Calculated properties

DFT-r2SCAN run on CuTmO₂ in Pnnm (remark: 4f moments left out) finished: net magnetization = 0.00 Bohr magnetons per atom
DFT-r2SCAN run on (001)-oriented NbSiAs surface in P4/nmm finished: vacuum work function = 5.16 eV
DFT-r2SCAN run on NbZrBaRbO₆ in R3̄m finished: r2SCAN-calculated ε_inf = 4.89
DFT-r2SCAN run on Mn₄Y₃CaSrNaK₂O₁₆ in P2₁/m finished: enthalpy of formation = -2.69 eV/atom
r²SCAN+U run on V₂Ni₃O₈ in Pmna finished: volume = 10.7 Å³/atom; vs experiment: V2Ni3O8 (Cmce): volume = 10.70 Å³/atom (299 K, diffraction)
DFT-r2SCAN run on (011̄1)-oriented Sr₂BaAs₂ surface in P3̄m1 finished: surface formation energy = 0.45 J/m²
DFT-HSE06 run on GaLuBa₂Se₅ in Cmc2₁ finished: calculated E_g = 2.01 eV
DFT-PBEsol run on HfTaNbC3 in Imm2 finished: density = 11.92 g cm⁻³, energy above the lowest-energy combination of other phases = 11 meV per atom, D(E_F) = 0.29 per eV per atom
learned potential, on a structure that it relaxed and DFT didn't run on (001)-oriented PtNiTi₂ surface in Pmmn finished: E_ads(C) from an ML potential on its own relaxed geometry without DFT relaxation = 2.48 eV, E_ads(O) from an ML potential on its own relaxed geometry without DFT relaxation = -2.19 eV, MLIP-predicted adsorption energy difference (C minus O) at the MLIP-optimized geometry without DFT reoptimization = 4.66 eV
r²SCAN+rVV10 run on CuMg2AlTe4 in I-42m finished: density = 4.48 g cm⁻³, energy above the lowest-energy combination of other phases = 26 meV per atom, E_coh = 3.38 eV/atom
DFT-r2SCAN run on Ra6Pt2Se in C2/m finished: density = 6.51 g cm⁻³, energy above the lowest-energy combination of other phases = 68 meV per atom, E_coh = 3.39 eV/atom, D(E_F) = 0.69 per eV per atom
DFT-r2SCAN run on Au₄Ge₃P₅ in P1 finished: bulk elastic modulus = 91 GPa
r²SCAN+rVV10 run on (021̄)-oriented Bi₂Ba₇Te₄ surface in P1 (remark: may be polar) finished: surface formation energy = 0.57 J/m²
DFT-r2SCAN run on NaBiCd4O4(BO3)2 in Pnma finished: volume = 12.5 Å³/atom
optB86b-vdW run on Y₂Te₂Se in R3̄m finished: volume = 31.3 Å³/atom
r²SCAN+U run on CrAuO₂ in R3̄m finished: enthalpy of formation = -1.58 eV/atom
r²SCAN+rVV10 run on 1T-NbTe₂ (remark: the magnetic order is undecided) finished: site magnetic moment (max.) = 0.21 μB, magnetisation μ_0M = 0.00 T, magnitude of the spin polarisation of the Fermi-level density of states = 0.00 %, E(lowest non-FM order) − E(FM) = -2 meV per magnetic atom
DFT-HSE06 run on VS₂ in P31m finished: calculated E_g = 0.59 eV
DFT-r2SCAN run on Gd8AgGa7O24 in P21/c, (10-1) surface finished: surface formation energy = 1.52 J/m²
DFT-r2SCAN run on BaLa3Sc2Mg2Ge4H3 in P4/nmm finished: net magnetization = 0.00 Bohr magnetons per atom
DFT-r2SCAN run on Pb₄InZr₂₇Ba₄ in Cmm2 (remark: the magnetic order is undecided) finished: net magnetization = 0.05 Bohr magnetons per atom
DFT-HSE06 run on Ga₄HgAs₄S in R3m finished: enthalpy of formation = -0.43 eV/atom
DFT-r2SCAN run on Mg₁₅CaGe₁₆AsN₃₁ in P1 finished: G = 84 GPa, Young's modulus of elasticity = 213 GPa
DFT-r2SCAN run on Sc₃B₂CHF in P3m1 finished: enthalpy of formation = -1.31 eV/atom